DFT results

crystal	symmetry	case	theory	remark	result
Ca3Ga4O9 (201) surface	Cmm2	-	r2SCAN	-	surface energy γ 1.37 J/m2
olivine-type Mg2SiS4	Pnma	neutral vacant S site	r2SCAN	-	ΔM_tot per vacancy 0.00 Bohr magnetons
MgCl4	R-3m	-	a hybrid's calculation of manganese's light (HSE06 ΔSCF on r2SCAN+U's structure, scaled to measurement)	-	Mn²⁺ emission energy 1.897 eV
Rb2Bi(IO3)5	Aem2	-	HSE06 with spin-orbit coupling	-	HSE06 direct–fundamental gap difference including SOC 0.02 eV; HSE06 band gap reduction due to spin-orbit coupling 0.37 eV
Bi8Se7	P-3m1	-	r2SCAN+rVV10	-	ρ_calc 8.12 g/cm³; ΔE vs. competing phases 6 meV per atom; atomization energy per atom 2.95 eV/atom; DOS at E_F 0.06 per eV per atom
BaCa(O2)2 (1-10) surface	P-1	-	r2SCAN	-	surface energy γ 0.44 J/m2
YGa3 (0001) surface	P63/mmc	-	r2SCAN+rVV10	-	surface energy γ 1.36 J/m2
CuRhSnS4 (101) surface	P4122	-	r2SCAN	-	surface energy γ 0.72 J/m2
MgZn4O5 (101) surface	I-4m2	-	r2SCAN+rVV10	may be polar	surface energy γ 1.60 J/m2
ZnAlAsS	R3m	(11-20) surface	r2SCAN	-	ionization potential (IP) 5.74 eV
CdIn16Ge7Te32	I-4	-	PBEsol	-	net magnetization 0.00 μB/atom
SrCaGe (100) surface	Pnma	-	r2SCAN	on (100), next to Ca, Ge and Sr	DFT-r2SCAN reaction barrier for H2 dissociation starting from the free molecule and clean surface 0.08 eV; r2SCAN TS energy for H2 dissociation relative to the gas-phase molecule and clean surface 0.08 eV; E_FS(H2 dissociation, adjacent fragments, r²SCAN) -0.52 eV